{"compound": "PbCuAsO4", "space_group": "P-1", "method": "HSE06+D3", "calculated energy band gap [eV]": 3.35}
{"compound": "In4SbP3", "space_group": "#215", "method": "DD-r2SCANH with spin-orbit coupling", "calculated energy band gap [eV]": 0.63}
{"compound": "Ti2SnO6", "space_group": "P42/mnm", "method": "DD-r2SCANH with spin-orbit coupling", "calculated energy band gap [eV]": 3.63}
{"compound": "LaCuOTe", "space_group": "P4/nmm", "experiment": "band gap = 2.31 eV (P4/nmm, 298 K, bulk)", "method": "DD-r2SCANH with spin-orbit coupling", "calculated energy band gap [eV]": 2.08}
{"compound": "La4Ti3O12", "space_group": "R-3", "experiment": "band gap = 3.95 eV (powder, diffuse reflectance onset)", "method": "HSEsol", "calculated energy band gap [eV]": 4.60}
{"compound": "SrLaBi", "space_group": "I4/mmm", "method": "r2SCAN+rVV10", "calculated energy band gap [eV]": 0.00}
{"compound": "Ca3SbP", "space_group": "#221", "method": "hybrid DFT (HSE06)", "calculated energy band gap [eV]": 1.22}
{"compound": "β-Tb", "experiment": "Tb (P63/mmc): band gap = 0 eV (a metal, no gap)", "method": "DFT (r2SCAN)", "remark": "4f levels left out", "calculated energy band gap [eV]": 0.00}
{"compound": "Cu2Ba2S3", "space_group": "#12", "method": "hybrid DFT (HSE06)", "calculated energy band gap [eV]": 2.10}
{"compound": "Ta3YO9", "space_group": "#11", "method": "DD-r2SCANH with spin-orbit coupling", "calculated energy band gap [eV]": 5.59}
{"compound": "Rb2SnO6H6", "space_group": "#148", "method": "hybrid DFT (HSE06)", "calculated energy band gap [eV]": 5.70}
{"compound": "VAcO4", "space_group": "#141", "method": "hybrid DFT (HSE06)", "calculated energy band gap [eV]": 4.66}
{"compound": "monoclinic WZnO4", "method": "an optimally tuned hybrid with spin-orbit coupling", "calculated energy band gap [eV]": 4.82}
{"compound": "hexagonal MoP", "experiment": "band gap = 0 eV (a metal, no gap)", "method": "DFT (r2SCAN)", "calculated energy band gap [eV]": 0.00}
{"compound": "Fe8Ga", "space_group": "I4/mmm", "method": "DFT (r2SCAN)", "calculated energy band gap [eV]": 0.00}
{"compound": "RhBO3", "space_group": "R-3c", "method": "hybrid DFT (HSE06)", "calculated energy band gap [eV]": 3.14}
{"compound": "InCdNa2", "space_group": "#51", "method": "DFT (r2SCAN)", "calculated energy band gap [eV]": 0.00}
{"compound": "Nb4AgRbP2S20", "space_group": "#1", "system": "start: r²SCAN", "method": "GW (G₀W₀@r2SCAN)", "calculated energy band gap [eV]": 2.69}
{"compound": "Tl2SiSe3", "space_group": "#2", "experiment": "Tl2SiSe3 (phase not stated): band gap = 2.1 eV", "method": "hybrid DFT (HSE06)", "calculated energy band gap [eV]": 2.21}
{"compound": "SrIn3", "space_group": "P63/mmc", "method": "DFT (r2SCAN)", "calculated energy band gap [eV]": 0.00}
{"compound": "La4O4S3", "space_group": "#38", "method": "DFT (r2SCAN)", "calculated energy band gap [eV]": 2.67}
{"compound": "InBi", "space_group": "Fm-3m", "method": "r2SCAN+rVV10", "calculated energy band gap [eV]": 0.00}
{"compound": "CuBa2O2Cl", "space_group": "#166", "method": "hybrid DFT (HSE06)", "calculated energy band gap [eV]": 3.95}
{"compound": "wurtzite ZnSe", "experiment": "band gap = 2.8 eV (wurtzite, 0 K, direct)", "method": "hybrid DFT (HSE06)", "calculated energy band gap [eV]": 2.38}